DFT results

C10H12F2O2S (P21) was studied in r²SCAN+rVV10, where its V/N equals 9.2 Å^3/atom.
Sc6CoAl2 (P-62m, hexagonal) was studied in r²SCAN, where its V/N equals 21.0 Å^3/atom.
Within r²SCAN, VFeNi14 (P4/mmm, tetragonal) is found to have a V/N of 10.7 Å^3/atom.
CaSi (Pnma, orthorhombic) was studied in r²SCAN, where its V/N equals 23.7 Å^3/atom. When CaSi (Cmcm) is measured, the volume is 24.22 Å³/atom (diffraction).
Within r²SCAN+rVV10, La6Si2SbTe3 (C2/m, monoclinic) is found to have a V/N of 33.1 Å^3/atom.
Within r²SCAN, K2RuOF4 (Pbam) is found to have a V/N of 15.2 Å^3/atom.
Within r²SCAN+U, Ba2Cu(OH)6 (P21/c) is found to have a V/N of 10.8 Å^3/atom. In the lab, it shows a volume of 10.85 Å³/atom (298 K, diffraction).
Within r²SCAN+rVV10, CaInPuCl6 (P-31c, trigonal) is found to have a V/N of 31.6 Å^3/atom.
K3MnH6 (Fm-3m, cubic) was studied in r²SCAN, where its V/N equals 14.5 Å^3/atom.
Within r²SCAN, La2MgCo2 (Cmmm) is found to have a V/N of 24.7 Å^3/atom.
Ag2ThCl6 (Pnnm, orthorhombic) was studied in r²SCAN+rVV10, where its V/N equals 26.6 Å^3/atom.
LiVP2Se6 (C2, monoclinic) was studied in r²SCAN+rVV10, where its V/N equals 22.8 Å^3/atom.